DFT results

Calculations on magnesium germanium nitride [P3m1] (+1.6% uniaxial strain along [0001]) with PET-OMat-S (machine-learned potential) yield a strain energy per atom of 2.528 meV per atom and a uniaxial stress (tension positive) of 3.941 GPa.
With PBEsol, we obtain for ordered Cs0.5K0.5GeBr3 [Pm] (-3% uniaxial strain along [100], other dimensions held) (remark: doubtful) a direction-averaged hole mass mh (harmonic mean) of 1.723 m0.
Calculations on GeSi5 [I-4m2] with GFN1-xTB (tight binding) (remark: without LO-TO splitting) yield a highest Γ-point phonon frequency of 440 cm⁻¹.
With r²SCAN, we obtain for cadmium selenate [Cmcm] (remark: without LO-TO splitting) a highest Γ-point phonon frequency of 933 cm⁻¹.
Calculations on hcp copper with PBE yield an average volume per atom of 11.9 A^3/atom. Experimentally, Cu (Fm-3m) has a volume of 11.79 Å³/atom (293 K, diffraction).
Calculations on HfNiGe [F-43m] (-1% biaxial strain in the (001) plane) with PBEsol yield a computed energy gap of 0.56 eV.
Calculations on LaYTa2O8 [P2] (+1.6% biaxial strain in the (001) plane) with PBE yield a computed energy gap of 3.97 eV.
With PBE, we obtain for the lanthanum scandium aluminum oxide La2ScAl3O9 [Cmmm] an average volume per atom of 10.7 A^3/atom.
With PBEsol, we obtain for V3C2F [P-4m2] a DOS within ~0.2 eV of EF of 0.929 states/eV per atom, a degree of spin polarisation around EF of 14.81 % and a highest spin magnetic moment among all atomic sites of 0.513 Bohr magnetons.
Calculations on Nb2WMo [P2/m] (-1.2% biaxial strain in the (100) plane) with r²SCAN yield a DOS within ~0.2 eV of EF of 0.609 states/eV per atom, an average Fermi velocity of 6.522 10⁵ m/s, a strain energy per atom of 3.783 meV per atom and an average in-plane stress (tensile positive) of -2.785 GPa.
With HSE06@PBE, we obtain for a nanosheet of Hg3AsSe4I (+2% biaxial strain in its plane) (remark: doubtful) a valence band maximum below the vacuum level of 6.30 eV.
Calculations on simple cubic elemental bismuth with SevenNet-l3i5 (machine-learned potential) yield a G_VRH of 11.98 GPa, a Young's modulus (Voigt–Reuss–Hill average) of 33.32 GPa, an elastic tensor component C11 of 93.39 GPa, an elastic tensor component C12 of 29.05 GPa, an elastic tensor component C44 of 5.28 GPa and a Poisson's ratio (Hill) of 0.390. Measurements on Bi (R-3m) find a shear modulus of 12.16 GPa (slowly cooled), a Young's modulus of 31.7 GPa (in tension) and a Poisson's ratio of 0.33 (isotropic).